First-principles data

Calculations on CrFeCl4 (Cm) with vdW-DF2 yield a volume of 23.5 Å³/atom.
With MACE-MPA-0+D3(BJ) (machine-learned potential), we obtain for AlB₃P₄ (P-6m2, hexagonal) (remark: doubtful: it relaxed to a cell whose proportions differ from the given one's by over 8%) a volume of 15.6 Å³/atom.
Calculations on NaTiNCl (R3m, rhombohedral) with DFT (PBEsol) yield a volume of 14.6 Å³/atom.
Calculations on zinc-blende CdTe (F-43m) with PBEsol+D3(BJ) yield a volume of 33.2 Å³/atom. When it is measured, the volume is 34.01 Å³/atom (diffraction).
With PET-OMAD-S (machine-learned potential), we obtain for zinc-blende CdSe a volume of 28.1 Å³/atom. Experimentally, CdSe (P63mc) has a volume of 28.05 Å³/atom (diffraction).
With DFT (PBEsol), we obtain for NaCl-type SnS a volume of 23.7 Å³/atom. As measured, SnS (Fm-3m) has a volume of 24.39 Å³/atom (diffraction).
With DFT (PBE), we obtain for Ge₂N₂O (Cmc2₁, orthorhombic) (+0.5% biaxial strain in the (001) plane) a volume of 14.5 Å³/atom. In the lab, unstrained Ge2N2O (Cmc21) shows a volume of 13.68 Å³/atom (diffraction).
With DFT (PBE), we obtain for Sn₂CSe₆ (C222, orthorhombic) (at 4.5 GPa) a volume of 30.1 Å³/atom.
With PET-OMat-S (machine-learned potential), we obtain for Li₂Be₂CTe (P4mm, tetragonal) (at 20 GPa) a volume of 10.5 Å³/atom.
Calculations on MgSnS₂ (magnesium tin sulfide) (P4/mmm, tetragonal) with DFT (PBEsol) yield a volume of 20.9 Å³/atom.
Calculations on Sc₃AlO₆ (scandium aluminum oxide) (R32, rhombohedral) with SevenNet-l3i5 (machine-learned potential) yield a volume of 11.1 Å³/atom.
With DFT (r2SCAN), we obtain for SnGe5Si2 (P3m1) (P3m1 order with 40% unlike pairs) a volume of 23.4 Å³/atom.
With DFT (PBE), we obtain for PbSi₄C₅ (R3m, rhombohedral) (+1% uniaxial strain along [0001]) a volume of 12.0 Å³/atom.
With DFT-LDA, we obtain for Li₂NbBiO₆ (lithium niobium bismuth oxide) (R3, rhombohedral) a volume of 11.3 Å³/atom.
Calculations on Mg₃FePt₂ intermetallic (Fd-3m, cubic) with DFT (PBE) yield a volume of 17.3 Å³/atom.
Calculations on ScIn2N3 (Cmc21) (+1% uniaxial strain along [001]) with DFT (PBEsol) yield a volume of 15.3 Å³/atom.